Simulation summary

MgCu2 (11-22) surface [P63/mmc] | DFT-r2SCAN | work function 4.05 eV
Gd2Ti2O7 [Fd-3m] | HSE06, on the structure from r²SCAN, of the electrons alone, at long wavelengths | birefringence in HSE06 0.000 | refractive index in HSE06 2.233 [experiment: Gd2Ti2O7 (Fd-3m): refractive index 2.34 (film, approximate)]
SrMnTeO6 (10-12) surface [P312] | DFT-r2SCAN (remark: may be polar) | surface energy 1.10 J/m²
ZrTiN [I41md] | r²SCAN, at 300 K with vibrations | volume at 300 K with vibrations by r2SCAN 14.75 Å³ per atom
α-GeSe | DD-r²SCANH with spin-orbit coupling | theoretical band gap 1.37 eV [experiment: band gap 1.2 eV (optical)]
CuAuS3 [C2/c] | DFT-r2SCAN | shear modulus 10 GPa | Young's modulus 27 GPa
LiNb2B6 [P6/mmm] | r²SCAN+rVV10 | density 5.34 g/cm³ | energy above competing phases -23 meV/atom | cohesive energy 6.54 eV/atom | states at Fermi level 0.21 per eV per atom
Ga2S3 [P-3m1] | r²SCAN+rVV10 | lattice thermal conductivity in its best direction at 300 K by the Boltzmann equation in r2SCAN 6.17 W/(m K)
ordered Hf0.5Ti0.5C [R-3m] | r²SCAN+rVV10 | volume 11.3 Å³ per atom
Co2Ni4Cu [R-3m] | DFT-r2SCAN (remark: the magnetic order is undecided) | net moment 0.93 μB per atom
Sb2TeS2 [R-3m] | HSE06+D3 | energy of formation -0.13 eV per atom
Sc2Al3 [Fdd2], (001) surface | DFT-r2SCAN | surface energy 1.56 J/m²
Sc5GeTe4 [I4/m] | Ziman's formula (on r²SCAN's electron-phonon coupling, with PBEsol's spin-orbit correction) | rise of the phonon-limited resistivity with temperature at 300 K in r2SCAN, with any correction for spin-orbit coupling 0.360 % per K
CdNi2TeO6 [R3], gap: HSE06, wavelength: 589, thickness: 500 | r²SCAN+U with independent particles and HSE06's gap, at long wavelengths | long-wave refractive index by independent particles 2.039 | long-wave birefringence by independent particles 0.021
InSnTe2 [R-3m] | DFT-PBEsol | logarithmic mean energy of the phonons that couple 8.3 meV | London penetration depth without defects 54 nm | coherence length without defects 169 nm | spread of the superconducting gap over the Fermi surface 14 % | product of λ and the phonons' mean square energy 73 meV²
Pd4Au3Al [I4/mmm] | DFT-r2SCAN | net moment 0.00 μB per atom
α-MnAs, j: 1.2, double counting: fixed, bands: r2scan, kelvin: 600, wavelength: 5000 | r²SCAN+DMFT at 600 K with J = 1.2 eV, no U on the anions and a fixed double counting, paramagnetic, from the conductivity under 0.5 eV | plasma energy of the conductivity under 0.5 eV by DMFT 3.81 eV
ordered Ga0.5Al0.5Sb [P-4m2] | G0W0 from r²SCAN (with r²SCAN's spin-orbit coupling added) | theoretical least direct gap by G0W0 with spin-orbit coupling 1.16 eV | theoretical excess of the least direct gap over the band gap by G0W0 with spin-orbit coupling 0.15 eV
MnGeO4 [I41md] | r²SCAN+U | shear modulus 141 GPa | Young's modulus 356 GPa
α-B [R-3m] | DFT-r2SCAN | lattice thermal conductivity in its best direction at 300 K by the Boltzmann equation in r2SCAN 172.01 W/(m K)
Li4SnSe4 [Pnma] | r²SCAN+rVV10 | energy of formation -1.11 eV per atom
Ca2Cu3SbO6 (11-26) surface [R-3c] | DFT-r2SCAN | surface energy 1.07 J/m²
W2N3 [Cm] | DFT-r2SCAN | transmittance of daylight through a film 200 nm thick 0.00 % | plasmonic quality −ε1/ε2 at 555 nm 0.00 | reflectance at 555 nm 42 % | contrast of the reflectance between polarisations at 555 nm 7 points
Gd2MoO6 [C2/c], temperature: 300, grain: 20, mass of: Gd, mass: 88.9 | Boltzmann equation in r²SCAN+U, with Gd's mass set to 88.9 (remark: without scattering by spins) | lattice thermal conductivity along b at 300 K by the Boltzmann equation in r2SCAN+U, with one element's mass changed 2.50 W/(m K) | lattice thermal conductivity along c at 300 K by the Boltzmann equation in r2SCAN+U, with one element's mass changed 3.42 W/(m K) | mean lattice thermal conductivity in grains of 20 nm at 300 K by the Boltzmann equation in r2SCAN+U, with one element's mass changed 1.80 W/(m K)